Calculated properties

With r2SCAN meta-GGA, we obtain for Al2ScBa3O8 (C2/m) an electron mass (at 8° from [101]) of 1.3 m_e, an electron mass (along b) of 4.7 m_e and an electron mass (at 25° from [10−1]) of 9.7 m_e.
Calculations on Rh3Ta2Mg (P4/mmm) with r2SCAN meta-GGA yield a colour CIELAB (L*) of 79, a colour CIELAB (a*) of 1, a colour CIELAB (b*) of 3 and a colour CIELAB (C*) of 3.
Calculations on MgAl2(PO4)3 (Cc) with HSE06 hybrid DFT yield a computed least direct gap of 0.16 eV.
With r2SCAN+rVV10, we obtain for Ga2Te2Se (Cc) an electrons per atom (filled shells, Ga 4s) of 1.1, a band centre from the valence band top (filled shells, Ga 4s) of -7.03 eV, an electrons per atom (filled shells, Ga 4p) of 1.9, an electrons per atom (filled shells, Te 5s) of 1.7, a band centre from the valence band top (filled shells, Te 5s) of -11.01 eV and an electrons per atom (filled shells, Te 5p) of 4.2.
Calculations on Rb3SrMg2Cl9 (P-3m1) with r2SCAN+rVV10 yield an electron mass (in the ab plane) of 0.40 m_e and an electron mass (along c) of 0.39 m_e.
Calculations on ordered Ba0.25Sr0.75CoO3 (P1) with r2SCAN+U yield a Neel temperature of 8.6 K, a mean field temperature of 19 K, a Curie Weiss temperature of -11 K, a magnon bandwidth of 14 meV and a fastest magnon speed of 3.5 km/s.
Calculations on C22H26CdCl2N6O12 (P-1) with r2SCAN+rVV10 yield an energy above hull of 456 meV/atom, a cohesive energy of 4.53 eV/atom and a density of 1.91 g/cm³.
With r2SCAN+rVV10, we obtain for CaSr3As2N (Immm) a states at the Fermi level of 0.39 per eV per atom.
Calculations on Hf2N2S (P-3m1) with r2SCAN meta-GGA yield a bulk over shear modulus of 2.02, a longitudinal sound speed of 5.51 km/s, a transverse sound speed of 3.01 km/s, a mean sound speed of 3.36 km/s, a Debye temperature of 413 K and a minimum lattice thermal conductivity of 1.1 W/(m K).
With r2SCAN+rVV10, we obtain for NbCsS4 (C2/c) a quadrupole coupling size (Nb) of 29.3 MHz and a highest NQR line (Nb) of 4.60 MHz.
Calculations on PuSbO5 (C2/c) with r2SCAN meta-GGA yield a volume of 13.8 Å³/atom.
Calculations on Ni3O4 (Cmmm) with r2SCAN+U yield an elastic constant (C11) of 225 GPa, an elastic constant (C12) of 111 GPa, an elastic constant (C13) of 114 GPa, an elastic constant (C22) of 286 GPa, an elastic constant (C23) of 91.4 GPa and an elastic constant (C33) of 357 GPa.
With HSE06 hybrid DFT, we obtain for C4H20MnN4O18V6 (P-1) a computed least direct gap of 2.93 eV.
With r2SCAN meta-GGA, we obtain for Nb4SiC2 (Cmcm) a states at the Fermi level of 0.36 per eV per atom.
With r2SCAN+rVV10, we obtain for ordered RbGdTe0.5S1.5 (P3m1) an electron effective mass of 0.71 m_e.
Calculations on CuNi2Sb (I4/mmm) with r2SCAN meta-GGA yield a nearest neighbours (Ni–Cu) of 2.57 Å and a nearest neighbours (Ni–Sb) of 2.57 Å.
Calculations on V3O5F (P2/m) with r2SCAN+U yield an effective density of valence states at 300 K of 3.6e+20 per cm³, a distance to the next valence band of its spin of 0.02 eV and a distance to the valence top of the other spin of 1.65 eV.
Calculations on VSbP2O8 (P21/m) with HSE06 hybrid DFT yield a computed least direct gap of 3.29 eV and a computed band gap with spin-orbit coupling of 3.18 eV.
With HSE06 hybrid DFT, we obtain for WSF4 (Pca21) a computed least direct gap of 4.19 eV, a computed band gap with spin-orbit coupling of 4.04 eV and a computed least direct gap with spin-orbit coupling of 4.04 eV.
Calculations on In2Sn3Bi2 (Pnnm) with r2SCAN+rVV10 (remark: elastically unstable) yield an elastic constant (C11) of 61.8 GPa, an elastic constant (C12) of 35.5 GPa, an elastic constant (C13) of 31.2 GPa, an elastic constant (C22) of 59.7 GPa, an elastic constant (C23) of 39.5 GPa and an elastic constant (C33) of 70.8 GPa.
With r2SCAN+U shifted to the HSE06 gap, we obtain for Pt2NiRb2O6 (C2/m) an onset of direct absorption at 1 per μm of 3.60 eV, a computed onset above band gap of 0.08 eV, an onset of direct absorption at 10 per μm of 4.03 eV, a direct absorption at 589 nm of 0.00 per μm and an efficiency of an ideal solar cell 0.5 μm thick by direct absorption of 0.8 %.
Calculations on Ba2Fe3O8 (P-1) with r2SCAN+U shifted to the HSE06 gap yield a refractive index at long wavelengths of 2.32, an electronic permittivity of 5.36, a refractive index at 589 nm of 2.57, a birefringence at long wavelengths of 0.493, a birefringence at 589 nm of 0.706 and an onset of direct absorption at 1 per μm of 2.48 eV.
With r2SCAN meta-GGA, we obtain for GaSc4C2As (P-6m2) a formation energy of -0.80 eV/atom.
With r2SCAN meta-GGA, we obtain for PdIrRh4 (P4/mmm) an elastic constant (C11) of 499 GPa, an elastic constant (C12) of 138 GPa, an elastic constant (C13) of 204 GPa, an elastic constant (C33) of 401 GPa, an elastic constant (C44) of 165 GPa and an elastic constant (C66) of 116 GPa.
Calculations on Ga6NbZr (P4/mmm) with r2SCAN meta-GGA yield an elastic constant (C11) of 236 GPa, an elastic constant (C12) of 98.3 GPa, an elastic constant (C13) of 48.5 GPa, an elastic constant (C33) of 239 GPa, an elastic constant (C44) of 90.2 GPa and an elastic constant (C66) of 131 GPa.
With r2SCAN+rVV10, we obtain for N2H8CrO4 (C2/m) an energy above hull of 95 meV/atom, a cohesive energy of 3.86 eV/atom and a density of 1.99 g/cm³. Measurements on it find a density of 1.91 g/cm³ (monoclinic, 285 K).
With r2SCAN+rVV10, we obtain for ZnBaSb2 (Pnma) a colour CIELAB (L*) of 69, a colour CIELAB (a*) of 5, a colour CIELAB (b*) of -7 and a colour CIELAB (C*) of 9.
Calculations on GaCuIrTi (F-43m) with r2SCAN meta-GGA yield a formation energy of -0.56 eV/atom.
With r2SCAN meta-GGA, we obtain for ZnSr2O2Cl2 (I4/mmm) a nearest neighbours (Zn–O) of 2.03 Å, a nearest neighbours (Sr–O) of 2.61 Å and a nearest neighbours (Zn–Cl) of 2.77 Å.
With r2SCAN+rVV10, we obtain for C11H14ClNO2 (P21) a gap slope with pressure of -113 meV/GPa, a computed gap slope with log volume of 1.35 eV, a computed least direct gap slope with log volume of 0.88 eV and a hydrostatic bulk modulus of 11.9 GPa.
Calculations on inverse perovskite InSc3N with r2SCAN meta-GGA yield an interband ε2 (3 eV) of 13 and an interband ε2 (5 eV) of 6.6.
With r2SCAN+U, we obtain for MoO5P (Fdd2) a volume of 12.6 Å³/atom. In the lab, MoO5P (Cc) shows a volume of 12.23 Å³/atom (300 K, diffraction).